rock salt NbC by AM05 → density of states within about 0.2 eV of the Fermi energy 0.366 states/eV per atom, Fermi velocity averaged over the Fermi surface 8.076 10⁵ m/s, polycrystalline shear modulus in the Voigt-Reuss-Hill approximation 208.4 GPa, E_Hill 514.5 GPa, C11 708.5 GPa, C12 130.0 GPa [measured: shear modulus = 198 GPa (room-temperature experiment of Brown et al. 1966), Young's modulus = 429 GPa (polycrystal, 300 K, nanoindentation), C11 = 620 GPa (rock salt, single crystal), C12 = 200 GPa (rock salt, single crystal)]
ZnMgO2 (P3m1, #156), +1.6% biaxial strain in the (0001) plane by PBE+D3(BJ) → strain energy 3.416 meV/atom, avg. in-plane stress (+ = tension) 2.852 GPa
CoSe (Cmcm, #63), +1% biaxial strain in the (001) plane by DFT (PBE) → cell volume per atom 15 Å³ per atom [measured: unstrained CoSe (P63/mmc): volume = 15.12 Å³/atom (diffraction)]
SiO2 (C2/c) by revPBE+D3(BJ) → calculated bandgap energy 6.1 eV [measured: SiO2 (phase not stated): band gap = 8.8 eV]
SmSI-type HfNCl by PBE+D3(BJ) → calculated smallest direct gap 2.526 eV [measured: smallest direct gap = 4.0 eV (powder, optical spectroscopy)]
ZnCd3Se2Te2 (P3m1, #156), -4.5% uniaxial strain along [0001] by Stillinger-Weber (force field) → lowest optical-branch frequency at the BZ center (negative for an imaginary mode) 42.39 cm^-1
MoTiS2Se2 (P3m1, #156), +0.5% uniaxial strain along [11-20] by PBE+D3(BJ) → lattice parameter a 3.288 Å, cell parameter along the c axis 24.34 Å, crystal density 5.316 g cm⁻³, mean nearest-neighbour distance 2.463 Å, minimum distance from S to its nearest neighbors 2.394 Å, d_max from S to its first coordination shell 2.427 Å
AlGd3C (Pm-3m, #221), +1% biaxial strain in the (001) plane by DFT (PBE) → magnetic moment 4.2 μ_B/atom
SnSSe (P3m1, #156), +2.4% biaxial strain in the (0001) plane, other dimensions held by DFT (LDA) → calculated smallest direct gap 0.486 eV
SnGeO2 (P4/nmm), -1.5% biaxial strain in the (001) plane by HSE06@PBE → calculated smallest direct gap 2.735 eV
Al2InLa2Sb (Imm2, #44), -3% biaxial strain in the (001) plane by DFT (PBEsol) → d_max from Al to its first coordination shell 2.649 Å, lattice strain Δd/d_0 of the (001) planes 2.523 %
Mo5W2N7 (P-6m2, #187), +1% biaxial strain in the (0001) plane by DFT (PBEsol) → cell volume per atom 10 Å³ per atom
HfAu4S4 (I-42m, #121) by PET-OMAD-S (machine-learned potential) → formation energy -0.3 eV atom⁻¹
AlGaIn2As4 (Cm, #8) by DFT (r2SCAN) → cell volume per atom 25 Å³ per atom
PtFe (Pm-3m, #221) by DFT (PBEsol) (remark: not the ground state) → density of states within about 0.2 eV of the Fermi energy 1.416 states/eV per atom, Fermi velocity averaged over the Fermi surface 3.017 10⁵ m/s, spin polarization near the Fermi level -81.32 %, maximum local spin moment 3.037 μ_B [measured: PtFe (P4/mmm): ordered moment = 2.8 μB (for Fe)]
Nb2C (P-3m1, #164) by DFT (r2SCAN) → density of states within about 0.2 eV of the Fermi energy 0.331 states/eV per atom, Fermi velocity averaged over the Fermi surface 3.375 10⁵ m/s
In4NAs3 (R3m), -1.2% biaxial strain in the (10-10) plane by DFT (LDA) → cell parameter along the c axis 39.83 Å, crystal density 6.101 g cm⁻³, mean nearest-neighbour distance 2.419 Å, minimum distance from N to its nearest neighbors 2.131 Å, d_max from N to its first coordination shell 2.442 Å, lattice strain Δd/d_0 of the (10-10) planes 1.273 %
Al5NbTi2 (Pmm2, #25) by revTPSS → calculated bandgap energy 0.0 eV
Bi2Fe2Sr (I4/mmm, #139) by DFT (PBEsol) → cell volume per atom 23 Å³ per atom
MnZn3 (P63/mmc), +1% uniaxial strain along [1-100] by CHGNet 0.3.0 (machine-learned potential) → cell volume per atom 14 Å³ per atom [measured: unstrained MnZn3 (Pm-3m): volume = 14.38 Å³/atom (diffraction)]
MoSnInYS8 (I-4m2, #119), on the lattice of YInGeMoS8 by DFT (PBEsol) (remark: doubtful) → density of states within about 0.4 eV of the Fermi energy 0.178 states/eV per atom
PtRh (R-3m, #166), +1.6% biaxial strain in the (0001) plane by PET-MAD-S 1.6 (machine-learned potential) (remark: without LO-TO splitting) → highest-frequency Γ mode without LO–TO splitting 227 cm^-1
TiSiC2 (P63mc, #186), +1% biaxial strain in the (0001) plane by DFT (PBE) → lattice parameter a 3.270 Å, cell parameter along the c axis 10.33 Å, crystal density 3.473 g cm⁻³, mean nearest-neighbour distance 1.930 Å, minimum distance from C to its nearest neighbors 1.884 Å, d_max from C to its first coordination shell 2.121 Å
Ti2LaKO6 (Fm-3m, #225), on the lattice of KLaHf2O6 by LDA+U → bulk modulus K 97 GPa